Computed values

compound, symmetry, system, functional, remark, result, lab value
ScSn2BiO6, Imm2, at a pressure of 4 GPa, PBE, -, average electron effective mass 0.69 mₑ, -
PbSiGe2, P-4m2, (001) in-plane biaxial strain of +1%, PBEsol, -, computed band-gap energy 0.00 eV, -
LuNi2B2C, I4/mmm, +3.6% biaxial strain in the (110) plane, PET-OMAD-S (machine-learned potential), -, "strain energy Es 32.16 meV atom⁻¹; average in-plane normal stress (+ tensile, − compressive) 13.29 GPa", -
LiAuF6 (lithium hexafluoroaurate), R-3, (0001) in-plane biaxial strain of -0.8%, SevenNet-0 (machine-learned potential), -, lowest optical-branch frequency at the BZ center (negative for an imaginary mode) 90.88 cm-1, -
Pb2ZrHfO6, P4mm, -, HSE06, -, computed band-gap energy 3.23 eV, -
TiPtSi, F-43m, -, LDA, -, computed band-gap energy 0.88 eV, -
Cs2NaYCl6 (cesium sodium yttrium chloride), P4/mmm, ordered P4/mmm structure with 33% unlike-atom pairs, HSEsol, doubtful: it includes the strain energy of another functional's geometry, energy per atom referenced to the Fm-3m atomic arrangement 72.17 meV atom⁻¹, -
Zn2Cd4SeTe5, Pmm2, +1.6% biaxial strain in the (010) plane, SevenNet-0+D3(BJ) (machine-learned potential), -, "strain energy Es 2.867 meV atom⁻¹; average in-plane normal stress (+ tensile, − compressive) 0.912 GPa", -
Ag5CuBi2, Pmm2, -, PET-MAD-S 1.6 (machine-learned potential), -, polycrystalline shear modulus in the Voigt-Reuss-Hill approximation 16.05 GPa; modulus of elasticity (Hill average) 44.97 GPa, -
CoNiSi, F-43m, -, PBEsol, -, net magnetic moment μ 0.38 Bohr magnetons per atom, -
Ni, Im-3m, at 4.5 GPa, r2SCAN, -, density of states within about 0.2 eV of the Fermi energy 1.146 states/eV per atom; ⟨vF⟩ 3.780 10⁵ m/s; spin polarisation in the vicinity of the Fermi level -72.77 %; max. atomic spin moment ms 0.701 μ_B; H − H_hcp 76.48 meV atom⁻¹, "Ni (Fm-3m) at ambient pressure: ordered moment 0.6 μB (for Ni, reduced to saturation at 0 K)"
Pb2ZrCrO6, Pmm2, -, r2SCAN, -, net magnetic moment μ 0.00 Bohr magnetons per atom, -
MgS3, Pmm2, -, PBEsol, "doubtful: the k-mesh, or the interpolation on it, may be too coarse", length of lattice vector a 4.057 Å; b-axis length 4.980 Å; length of lattice vector c 3.588 Å; crystal density 2.760 g/cc; average nearest-neighbor distance ⟨dNN⟩ 2.383 Å, -
Cu2Cd2N, P4/mmm, -, r2SCAN, doubtful, length of lattice vector c 5.258 Å, -
Zn2MgWO6, I4/m, -, PBE, -, ΔEf -1.74 eV/atom, -
ordered In1.5Ga0.5NAs, P-4m2, (100) in-plane biaxial strain of +2%, PBEsol, -, volume per atom 20.2 Å^3/atom, -
Li3Ga2, R-3m, -, SCAN, -, density of states within about 0.2 eV of the Fermi energy 0.176 states/eV per atom, -
BaSc2Si2O8, P-3c1, -, HSE06, -, computed min. direct gap 6.133 eV, -
Na4Au2CTe, Amm2, -, PBE+D3(BJ), doubtful: the gap is so narrow that the bands may be crossed or inverted, computed min. direct gap 0.057 eV, -
ordered InAs0.5P0.5, P-4m2, -, PBE, -, length of lattice vector a 4.294 Å; length of lattice vector c 6.076 Å; crystal density 4.973 g/cc; average nearest-neighbor distance ⟨dNN⟩ 2.615 Å; shortest bond length from P to its first coordination sphere 2.600 Å; maximum first-shell P–neighbour separation r_max 2.600 Å, -
ZnBi2Te4, -, "atomically thin sheet, biaxially strained in plane by +2.4%", PBE, -, average electron effective mass 0.08 mₑ, -
alpha-Sr2CrO4, I4/mmm, -, vdW-DF-cx, -, net magnetic moment μ 0.28 Bohr magnetons per atom, -
ordered Mg0.125Zn0.875O, Pm, +1.6% axial strain in the [010] direction, PBE, -, average electron effective mass 0.17 mₑ, -
hexagonal BTO, -, "uniaxially strained by +2% along [1-100], zero transverse strain", rigid-ion Morse (force field), -, "strain energy Es 3.869 meV atom⁻¹; σ (uniaxial, tension positive) 4.522 GPa", -